Q: What does HSE06 give for rhombohedral Al₃N₄Sc in No. 160 (ε_biax = -0.75% in the (0001) plane)?
A: The theoretical band gap Eg is 4.18 eV.

Q: What does r2SCAN give for Ag3InGa2S6 in C2/m?
A: The direction-averaged optical dielectric constant is 7.004 and the directionally averaged long-wavelength refractive index is 2.646.

Q: What does r2SCAN give for orthorhombic AsN₃Zn₂ in No. 36 (remark: without LO-TO splitting)?
A: The maximum zone-center phonon frequency (no LO-TO splitting) is 812 cm-1.

Q: What does vdW-DF-C09 give for orthorhombic Al₅As₃P₂ in No. 44?
A: The orientationally averaged effective hole mass (harmonic average) is 0.322 m_0.

Task: estimate the PBEsol result for hexagonal AuCaSb in No. 186 (+1.2% strain applied along the [11̄00] axis) (remark: without LO-TO splitting).
Answer: maximum zone-center phonon frequency (no LO-TO splitting) 217 cm-1

Task: estimate the PET-MAD-S 1.6 (machine-learned potential) result for rhombohedral BrCl₃I₂Rb₂ in No. 160.
Answer: bulk modulus K 12 GPa

Task: estimate the optB88-vdW result for hexagonal B₄VY in No. 191 (remark: doubtful: it includes the strain energy of another functional's geometry).
Answer: enthalpy of formation -0.69 eV atom⁻¹

Q: What does HSE06+D3(BJ) give for trigonal MoS₃SeV in No. 156?
A: The V/N is 17.0 A^3/atom.

Task: estimate the PET-OMat-S (machine-learned potential) result for hexagonal As₃Ni₄Zn in No. 187.
Answer: V/N 14.3 A^3/atom

Task: estimate the r2SCAN result for triclinic CdCu₂S₂SeSnTe in No. 1.
Answer: enthalpy of formation -0.44 eV atom⁻¹

Q: What does HSEsol give for Hf3Si in Pm-3m (on the lattice of Ti3Si)?
A: The mean density of states in a window of roughly ±0.2 eV centred on EF is 0.677 states/eV per atom and the mean Fermi speed is 4.537 10⁵ m/s.

Task: estimate the PET-MAD-S 1.6 (machine-learned potential) result for Pt7Al in Fm-3m.
Answer: bulk modulus K 225 GPa

Q: What does r2SCAN give for rock salt strontium selenide (ε_biax = -2.4% in the (001) plane)?
A: The theoretical band gap Eg is 2.53 eV.
In experiments on unstrained SrSe (NaCl type, Fm-3m), the optical gap is 3.73 eV (300 K, absorption edge).

Task: estimate the PBE0 result for monoclinic S₄SeSn in No. 10 (under 8 GPa).
Answer: theoretical band gap Eg 1.99 eV

Q: What does r2SCAN give for LiAgLuBiTe4 in P2/m?
A: The enthalpy of formation is -0.80 eV atom⁻¹.

Task: estimate the r2SCAN result for tetragonal ZrO₂ (zirconium dioxide) in No. 137.
Answer: polycrystalline shear modulus in the Voigt-Reuss-Hill approximation 73.69 GPa, Hill-averaged Young's modulus 196.1 GPa, elastic stiffness constant C11 379.1 GPa, elastic stiffness constant C12 228.3 GPa and elastic stiffness constant C13 66.72 GPa
In experiments on it, the Young's modulus is 210 GPa (tetragonal, ceramic, approximate value, Y2O3-stabilised). In experiments on ZrO2 (monoclinic, P21/c), the shear modulus is 96 GPa (polycrystal, 298 K).

Q: What does HISS give for RuW3O8 in Immm?
A: The V/N is 10.9 A^3/atom.

Task: estimate the r2SCAN result for monoclinic As₂La₆P₃Sb in No. 12.
Answer: average bond length from P to its 6 closest atoms 3.058 Å

Task: estimate the PBEsol result for monoclinic AuCuK₂Se₂ in No. 12.
Answer: enthalpy of formation -0.66 eV atom⁻¹

Q: What does MS-B86bl give for monoclinic BrClPb₂Te in No. 12?
A: The orientationally averaged effective hole mass (harmonic average) is 0.905 m_0.

Task: estimate the SevenNet-l3i5 (machine-learned potential) result for cubic La₃OSc in No. 221.
Answer: enthalpy of formation -1.15 eV atom⁻¹

Q: What does r2SCAN give for Au3Cu in I4/mmm (-1.2% biaxial strain in the (100) plane)?
A: The V/N is 16.1 A^3/atom.
In the lab, unstrained Au3Cu (Pm-3m) shows a volume of 15.58 Å³/atom (diffraction).

Q: What does HISS give for tetragonal GaSiTaZn in No. 119?
A: The lowest zone-center optical phonon frequency (negative if imaginary) is 77.34 cm-1.

Q: What does QSGW give for tetragonal AlN₃Sc₂ in No. 139 (+2.25% strain applied along the [001] axis)?
A: The theoretical band gap Eg is 1.85 eV.